tetragonal AsBSi₂ (I4̄2d, No. 122) by vdW-DF3-opt2 => atomic volume 16.4 Å3/atom
orthorhombic ordered InP₀.₇₅Sb₀.₂₅ (Pmm2, No. 25) by r²SCAN => atomic volume 27.9 Å3/atom
hexagonal ordered Li₃Sb₀.₅As₀.₅ (P6̄m2, No. 187), 1 + 1 superlattice by r²SCAN => atomic volume 18.0 Å3/atom
orthorhombic GeMg₂O₄ (Cmc2₁, No. 36) by GGA-PBEsol => atomic volume 9.4 Å3/atom; vs lab value: GeMg2O4 (Fd-3m): volume 10.01 Å³/atom (diffraction)
BaSe2 (C2/m) by LDA => atomic volume 29.3 Å3/atom; vs lab value: BaSe2 (C2/c): volume 33.10 Å³/atom (diffraction)
trigonal O₆SnTi₂ (P3̄1m, No. 162) by SevenNet-l3i5 (machine-learned potential) => atomic volume 11.1 Å3/atom
AlB2-type ScB2 (P6/mmm) by GGA-PBEsol => atomic volume 9.9 Å3/atom; vs lab value: volume 10.08 Å³/atom (diffraction)
tetragonal Sc₅TiW₂Zn₄ (I4mm, No. 107) by HSE => atomic volume 18.4 Å3/atom
zinc-blende Si₀.₅Ge₀.₅ (F4̄3m, No. 216), +2.4% biaxial strain in the (111) plane by WC => atomic volume 22.3 Å3/atom
hexagonal Co₂MoRu₃ (P6̄m2, No. 187) by AM05 => atomic volume 12.6 Å3/atom
cubic Al₂MnV (F4̄3m, No. 216), -3% uniaxial strain along [110] by HSE => atomic volume 12.5 Å3/atom
cubic Ba₃F₈Ra (Pm3̄m, No. 221) by r2SCAN-L => atomic volume 20.1 Å3/atom
Ge3Sn3C2 (Cm) by PET-OMat-S (machine-learned potential) => atomic volume 20.9 Å3/atom
tetragonal GaN₃Sc₂ (I4/mmm, No. 139) by HSE => atomic volume 10.7 Å3/atom
Ba2Au3 (R-3m) by MACE-MPA-0 (machine-learned potential) => atomic volume 33.5 Å3/atom
anorpiment (As₂S₃) (P1̄, No. 2) by LDA => atomic volume 22.2 Å3/atom; vs lab value: volume 24.42 Å³/atom (diffraction)
rhombohedral NiPt (R3̄m, No. 166), +2.25% biaxial strain in the (10-10) plane by CHGNet 0.3.0 (machine-learned potential) => atomic volume 13.7 Å3/atom
In2Al4P3As3 (P3m1), +1% biaxial strain in the (0001) plane by GGA-PBEsol => atomic volume 23.6 Å3/atom
Sr2SiO4 (P21/m) by rigid-ion Morse (force field) => atomic volume 15.7 Å3/atom
Ti2WCu (P4/mmm) by r2SCAN-L => atomic volume 15.3 Å3/atom
rhombohedral Ca₂CoRh₃ (R3̄m, No. 166) by r²SCAN => atomic volume 17.2 Å3/atom
orthorhombic Li₂Rb₂SeTe (Imma, No. 74) by r²SCAN => atomic volume 29.7 Å3/atom
rhombohedral GaIn₄P₃Sb₂ (R3m, No. 160) by r²SCAN => atomic volume 28.3 Å3/atom
In3AlP2Sb2 (Pm) by GGA-PBEsol => atomic volume 28.1 Å3/atom
Ba3MgO (Pm-3m), +1% biaxial strain in the (001) plane by GGA-PBEsol => atomic volume 33.5 Å3/atom
cubic CSc₃Si (Pm3̄m, No. 221) by GGA-PBEsol => atomic volume 16.8 Å3/atom
TaC2 (P6/mmm) by r²SCAN => atomic volume 9.2 Å3/atom
cubic CsH₆IrKRb (F4̄3m, No. 216) by GGA-PBEsol => atomic volume 16.2 Å3/atom
triclinic PdPtS₈Sn₂ (P1̄, No. 2), +2.4% biaxial strain in the (100) plane by rVV10 => atomic volume 22.0 Å3/atom
monoclinic AgBaI₃ (C2/m, No. 12) by r2SCAN+D4 => atomic volume 40.8 Å3/atom
orthorhombic Ag₂KO₄Rb (Amm2, No. 38), at 5 GPa by CHGNet 0.3.0 (machine-learned potential) => atomic volume 16.6 Å3/atom
tetragonal ordered In₀.₅Ga₀.₅N (P4̄m2, No. 115), at 5 GPa by GGA-PBEsol => atomic volume 12.9 Å3/atom